Simulation summary

- Ac1 La1 S3 Se1 Tl2 in Pm: DFT (r2SCAN) mean atomic volume 31.2 Å3/atom
- MgO2 in Pa-3, -2% biaxial strain in the (001) plane: r²SCAN+rVV10 mean atomic volume 9.0 Å3/atom
- ordered MgS0.8Te0.2 in I-4m2: hybrid DFT (HSE06) mean atomic volume 24.5 Å3/atom
- B1 Pd1 in Cmcm: DFT-LDA mean atomic volume 10.0 Å3/atom
- N2 P1 Tl1 in Fd-3m: PET-MAD-S 1.6 (machine-learned potential) mean atomic volume 13.2 Å3/atom
- C2 Hf2 In2 Ti1 V3 in Fmmm: vdW-DF2 mean atomic volume 16.3 Å3/atom
- Ag2 Pb1 S3 in Cmc21: DFT-LDA mean atomic volume 24.0 Å3/atom
- Au1 Cu6 Si1 in P-6m2: AM05 mean atomic volume 12.2 Å3/atom
- silver monofluoride in P63/mmc, -2.4% (0001) biaxial strain: hybrid DFT (HSE06) (remark: doubtful: it relaxed to a cell whose proportions differ from the given one's by over 8%) mean atomic volume 14.9 Å3/atom; vs experiment: unstrained AgF (Fm-3m): volume = 14.89 Å³/atom (diffraction)
- Ca1 Cu1 Y2 in P4/mmm: DFT-LDA mean atomic volume 26.5 Å3/atom
- CsInTe2 in I-4m2: MACE-MPA-0 (machine-learned potential) mean atomic volume 41.8 Å3/atom; vs experiment: CsInTe2 (C2/c): volume = 42.56 Å³/atom (293 K, diffraction)
- stibnite antimony(III) sulfide in Pnma, +1.5% (001) biaxial strain: r²SCAN+D4 mean atomic volume 25.3 Å3/atom; vs experiment: unstrained Sb2S3 (Pnma): volume = 24.25 Å³/atom (173 K, diffraction)